DFT results

Compound  Space group  Case  Method  Remark  Result  measured
CdH$_4$P$_2$O$_4$  C2/c, no. 15  -  DFT (r2SCAN)  -  high-frequency dielectric constant ε$_∞$ 2.73  -
Cd$_3$AgCl$_8$  C2/m, no. 12  -  hybrid DFT (HSE06)  without spin-orbit coupling  electron complexity factor (HSE06) 1; HSE06 electron effective mass along the lightest direction 1.21 m0; effective mass m* of electrons along the axis of largest mass from the HSE06 hybrid functional 9.37 m0; assured electron Fermi-surface complexity factor N$_v$*K* at the HSE06 level 1; assured HSE06 electron DOS effective mass 1.78 m0; minimum direct CB1–CB2 splitting near the CBM (HSE06, up to 5 eV) 4.15 eV  -
BiSrSb  P2$_1$/m, no. 11  -  r2SCAN+rVV10  -  magnetic moment per atom 0.0 Bohr magnetons per atom  -
LaCoO3  R-3c  -  DFT (r2SCAN)  -  magnetic moment per atom 0.0 Bohr magnetons per atom  LaCoO3 (phase not stated): saturation moment per atom 0.14 μB (epitaxial film under tensile strain)
ScRhGa3  Pnma  -  DFT (r2SCAN)  -  magnetic moment per atom 0.0 Bohr magnetons per atom  -
ordered Sn$_{0.75}$Ge$_{0.25}$Te  R3m, no. 160  (21-31)-oriented surface  r2SCAN+rVV10  -  specific surface energy 0.4 J m-2  -
Ti$_2$Ga$_2$O$_7$  P2$_1$/c, no. 14  -  r2SCANh, of the electrons alone, at long wavelengths  -  Δn 0.094; refractive index n 1.936  -
InHf$_2$N  P6$_3$/mmc, no. 194  temperature: 300, mass of: N, mass: 56.0  Boltzmann equation in r2SCAN, with N's mass set to 56  -  mean phonon Γ/ω at 300 K (r2SCAN BTE, atomic mass of one species altered) 0.50 %; share of κ$_{lat}$ due to interband phonon tunnelling at 300 K (r2SCAN, Boltzmann equation, mass substitution on one element) 0.76 %; four-phonon scattering fraction for heat-carrying modes at 300 K from the Boltzmann transport equation with r2SCAN and an altered atomic mass for one element 8.9 %; Λ$_{50}$ at 300 K (phonon BTE, r2SCAN, mass of one element changed) 29.8 nm  -
InScS$_3$  Cmc2$_1$, no. 36  -  HSE06+D3  -  calculated bandgap energy 2.0 eV  -
Cd$_3$Na  Fm-3m, no. 225  (211)-oriented surface  r2SCAN+rVV10  -  specific surface energy 0.7 J m-2  -
ReLa$_2$O$_5$  I4/m, no. 87  -  DFT (r2SCAN)  -  volumetric mass density 7.49 g/cm3; energy above the convex hull of competing phases -48 meV per atom; cohesive energy per atom 6.77 eV atom⁻¹  -
Ge3Te4  Pnma  -  hybrid DFT (HSE06)  -  calculated bandgap energy 0.3 eV  -
MoNb$_2$Hf  F-43m, no. 216  -  Meep, on r2SCAN  -  dense L/S contrast of the mask 90.8 %; mask ΔBF between two pitches 13.6 nm  -
TaLuC$_2$  R-3m, no. 166  -  DFT (PBEsol)  -  volumetric mass density 12.98 g/cm3; energy above the convex hull of competing phases -85 meV per atom; density of states at the Fermi energy 0.16 per eV per atom  -
SnCdF$_6$  R-3, no. 148  -  DFT (r2SCAN)  -  volumetric mass density 4.78 g/cm3; energy above the convex hull of competing phases -72 meV per atom; cohesive energy per atom 3.85 eV atom⁻¹  -
In$_3$AgSr$_2$  P3m1, no. 156  (10-12)-oriented surface  DFT (r2SCAN)  perhaps lowered by a distortion  specific surface energy 0.5 J m-2  -
ScCuBaS$_3$  Cmcm, no. 63  -  hybrid DFT (HSE06)  -  phonon thermal conductivity in the direction of highest conductivity at 300 K from HSE06 Boltzmann transport calculations 4.08 W/m·K; κ$_L$/κ$_L$,bulk for a grain size of 50 nm (HSE06, 300 K) 66.7 %  -
Y3Pt  Pnma  -  DFT (r2SCAN)  -  average volume per atom 28 Å3/atom  -
Al$_4$RhCeSi$_2$  P4/mmm, no. 123  -  DFT (r2SCAN)  the magnetic order is undecided  maximum local moment m$_{max}$ 0.91 μ_B; magnetisation μ$_{0M}$ 0.08 T; magnitude of the spin polarization at the Fermi level 3 %; min(E$_{non}$-FM) − E$_{FM}$ 0.0 meV per magnetic atom  ordered moment 1.14 μB (tetragonal KCu4S3 type, for Ce, 3.2 K, neutron powder diffraction)
HgAg$_2$SiTe$_4$  I-4, no. 82  -  r2SCAN+rVV10  -  magnetic moment per atom 0.0 Bohr magnetons per atom  -
Ti4TaN5  I4/m  -  phonons alone in r2SCAN, at 300 K  -  electron MFP at 300 K from r²SCAN 3.0 nm  -
spinel Cr$_2$MgS$_4$  -  -  DFT (r2SCAN)  -  B$_0$ 88 GPa  -
otavite (CdCO3)  R-3c  -  an optimally tuned hybrid (PBE-based)  -  tuned amount of Fock exchange in the short range 31.7 %; spread of the Wannier function used for tuning 2.31 Å²  -
Sr3Ga4O9  P-1  -  Boltzmann equation in r2SCAN  -  off-diagonal share of the lattice thermal conductivity at 300 K from r2SCAN Boltzmann transport 21.16 %; κ$_L$,max/κ$_L$,min at 300 K (r2SCAN, BTE) 1.39; minimum principal component of κ$_{ph}$(300 K) from the BTE at the r²SCAN level 1.79 W/m·K; mean relative spectral width of the phonon modes at 300 K from Boltzmann transport theory at the r²SCAN level 2.65 %; avg. lattice thermal conductivity (LTC) at 300 K with the r2SCAN meta-GGA 2.14 W/m·K  -
triclinic Mo$_2$Ag$_2$O$_7$  -  -  r2SCAN+rVV10  -  shear modulus G 21 GPa; Young's modulus E 58 GPa  -
SnAlAgSe$_4$  I-4, no. 82  temperature: 300  Boltzmann equation in PET-MAD, on a structure that the potential relaxed and DFT didn't  -  average lattice thermal conductivity at 300 K from the Boltzmann transport equation with a machine-learned potential 2.43 W/m·K; lattice thermal conductivity along the most conductive direction at 300 K from the Boltzmann transport equation with a machine-learned potential 2.64 W/m·K; lattice contribution to the thermal conductivity at 300 K, minimized over direction (Boltzmann equation, ML interatomic potential) 2.33 W/m·K; max-to-min anisotropy ratio of the phonon thermal conductivity at 300 K from BTE calculations with a machine-learned force field 1.14; direction-averaged LTC in the isotopically pure limit at 300 K (MLP-based phonon BTE) 2.45 W/m·K; phonon ⟨Γ/ω⟩ at 300 K (MLIP, BTE) 2.05 %  -
α-BaHfP$_2$O$_8$  -  -  DFT (r2SCAN)  -  magnetic moment per atom 0.0 Bohr magnetons per atom  -
orthorhombic GaPrO$_3$  -  -  DFT (r2SCAN)  -  κ$_{lat}$ along the a axis at 300 K from the phonon Boltzmann equation in r2SCAN 5.08 W/m·K; component of the lattice thermal conductivity tensor along b at 300 K (DFT-r2SCAN, BTE) 5.77 W/m·K; lattice thermal conductivity κ$_L$ in the c direction at 300 K from the phonon BTE with the r2SCAN functional 6.56 W/m·K; Λ$_{50}$ at 300 K (phonon BTE, r2SCAN) 43.6 nm; direction-averaged phonon thermal conductivity of the isotopically pure crystal at 300 K from the Boltzmann transport equation with r2SCAN 5.83 W/m·K; four-phonon scattering rate of heat-carrying phonons normalized to their total rate at 300 K (Boltzmann equation, r2SCAN functional) 5.1 %  -
V$_6$Cu$_{11}$O$_{26}$  P-1, no. 2  -  r2SCAN+U  -  magnetic moment per atom 0.0 Bohr magnetons per atom  -
InPdTi$_6$  Pm-3, no. 200  -  DFT (r2SCAN)  -  magnetic moment per atom 0.0 Bohr magnetons per atom  -
ordered ZnTe$_{0.8}$S$_{0.2}$  Imm2, no. 44  temperature: 300, mass of: S, mass: 127.6  Boltzmann equation in r2SCAN+rVV10, with S's mass set to 127.6  -  share of κ$_{lat}$ due to interband phonon tunnelling at 300 K (r2SCAN, Boltzmann equation, mass substitution on one element) 2.40 %; four-phonon scattering fraction for heat-carrying modes at 300 K from the Boltzmann transport equation with r2SCAN and an altered atomic mass for one element 14.9 %; Λ$_{50}$ at 300 K (phonon BTE, r2SCAN, mass of one element changed) 154.9 nm; κ$_{ph}$,a (300 K, r2SCAN BTE, modified mass for one atomic species) 9.93 W/m·K; b-axis lattice thermal conductivity at 300 K (BTE, r2SCAN) with the atomic mass of one element changed 9.40 W/m·K; c-axis lattice thermal conductivity at 300 K from the Boltzmann transport equation in r2SCAN with the atomic mass of one element altered 10.16 W/m·K  -
Ti4GaC2  Cmcm  -  DFT (r2SCAN)  -  fraction of the positive contribution to thermal expansion canceled by modes with negative Grüneisen parameters at 300 K (r2SCAN) 0.00 %; direction-averaged CLTE at 300 K (full QHA with r2SCAN) 6.9 ppm/K  -